Calculated properties

PBE+D3(BJ) gives a 2D sheet of SnMoSSe₃ (space group No. 8) (2L) a calculated electronic band gap of 0.00 eV.

r²SCAN gives a neutral Cu interstitial in Na2PtC2 (space group P-3m1) (30-atom cell, from the pure elements) (remark: doubtful) a defect formation enthalpy ΔHf of 0.84 eV.

PBEsol gives neutral V_{Mg} in B4 MgO (48-site supercell) a calculated widest DOS gap near the Fermi level EF of 3.163 eV and a calculated ε(lowest unoccupied) − ε(highest occupied) of 0.000 eV. In the lab, undoped MgO (magnesia, Fm-3m) shows a band gap of 7.8 eV.

PBEsol gives Ru₁₅Au (space group No. 42) an electronic density of states near the Fermi level (within about 0.4 eV) of 0.890 states/eV per atom.

HSE06@PBE gives neutral Ca_{Sr} (site 2 of 2) in Sr₃Ca₂O₅ (space group No. 12) (30-site supercell) a calculated widest DOS gap near the Fermi level EF of 5.218 eV and a calculated ε(lowest unoccupied) − ε(highest occupied) of 5.218 eV.

r²SCAN predicts that the (101̄0) Sc₂Al surface (space group No. 194) (8.4 Å thick layer) has an electronic density of states near the Fermi level (within about 0.2 eV) of 0.733 states/eV per atom.

SCAN predicts that a 2D sheet of MoSSe (space group No. 164) (3L) has a calculated electronic band gap of 0.84 eV. When MoSSe (Janus 1H monolayer, P3m1) is measured, the optical gap is 1.75 eV (monolayer, 77 K, photoluminescence).

MS2 predicts that Pt2Mo-type VNi2 (space group Immm) has an electronic density of states near the Fermi level (within about 0.4 eV) of 0.802 states/eV per atom.